First-principles data

compound  symmetry  system  method  remark  result  experiment
cubic strontium titanium oxide  Pm-3m, No. 221  -  DFT (PBEsol)  -  cell parameter a 3.899 Å; density 5.141 g/cm³; average distance from each atom to its closest neighbor 2.111 Å  a = 3.905 Å (perovskite, 298 K), density = 5.116 g/cm³ (cubic, single crystal, 293 K)
ordered TiS1.5Se0.5  P3m1, No. 156  +1.5% biaxial strain parallel to (0001)  rev-vdW-DF2  doubtful  density of states within about 0.2 eV of the Fermi energy 0.191 states/eV per atom  -
GeSSe  P3m1  -  PBE+D3(BJ)  -  density 4.888 g/cm³; average distance from each atom to its closest neighbor 2.480 Å; cell parameter a 3.507 Å; c-axis lattice parameter 5.857 Å; mean Ge-site bond distance (CN = 6) 2.495 Å  GeSSe (β): density = 3.6 g/cm³ (after shock compression)
TiTaC2  P4/mmm  -  DFT (PBE)  without LO-TO splitting  ω_max(Γ) 622 1/cm  -
WAsI  P-6m2, No. 187  P = 1 GPa  PBE+D3(BJ)  -  V/N 20.4 A^3/atom  -
CdPbSSe  P-6m2, No. 187  P = 3 GPa  PBE+D3(BJ)  -  V/N 29.3 A^3/atom  -
Sn2NiCo2S2  C2/m, No. 12  -0.75% biaxial strain parallel to (001)  DFT (PBE)  -  longest Co bond length in the first coordination shell 2.178 Å; strain component in the direction normal to (001) 0.645 %  -
VMgO3  Pm-3m, No. 221  -  DFT (PBE)  -  V/N 10.5 A^3/atom  VMgO3 (Cmmm): volume = 13.88 Å³/atom (diffraction)